DFT results

* MgZnO₂ (space group No. 156), (0001) biaxial strain, ε = +2%: PBE static relative permittivity 8
* InAlAsSb (space group No. 156): PET-MAD-S 1.6 (machine-learned potential) formation energy from the elements -0.3 eV atom⁻¹
* MoSe₂ (molybdenum diselenide), atomically thin sheet, +1% in-plane biaxial strain: Stillinger-Weber (force field) strain-induced change in total energy 2.629 meV/atom, average in-plane stress σ2D (+ tensile, − compressive) 1.298 N/m
* CdZnNb₂S₇ (space group No. 5), (001) biaxial strain, ε = +0.75%: optB88-vdW calculated minimum direct band gap 0.716 eV
* FeV2P2O10 (space group P21/c): PBE+U unit cell dimension a 6.449 Å, lattice parameter b 7.478 Å, lattice parameter c 7.434 Å, conventional unit cell angle β 90.20 degrees
* anatase-type tin dioxide (space group No. 141), (001) biaxial strain, ε = -1.2%: revPBE+D3(BJ) hole conductivity effective mass (directional harmonic mean) 4.590 m0, strain-induced change in total energy 2.857 meV/atom, ⟨σ∥⟩ (tension positive) -2.748 GPa
* Ca₄Fe₂O₇ (space group No. 64): r2SCAN maximum local spin moment 3.900 μB
* Cu3Al2 (space group C2/m), +1% biaxial strain in the (001) plane: PBEsol unit cell dimension a 8.714 Å, lattice parameter b 2.935 Å, lattice parameter c 6.350 Å, density 6.356 g/cm³, ⟨dNN⟩ 2.529 Å, minimum first-shell distance around Cu 2.529 Å; vs experiment: unstrained Cu3Al2 (δ): density = 6.25 g/cm³
* SnGe₉ (space group No. 44): r2SCAN unit cell dimension a 4.077 Å, lattice parameter b 20.39 Å, lattice parameter c 5.764 Å, density 5.353 g/cm³, ⟨dNN⟩ 2.473 Å, minimum first-shell distance around Sn 2.592 Å
* Pb2Si2CGe3 (space group Cmm2), on the lattice of Sn2Si2CGe3: r2SCAN calculated electronic band gap 0.0 eV
* WC-type niobium nitride: LDA V/N 10 Å³ per atom; vs experiment: volume = 10.44 Å³/atom (diffraction)
* cubic hafnium oxide: r2SCAN V/N 11 Å³ per atom; vs experiment: volume = 11.15 Å³/atom (diffraction)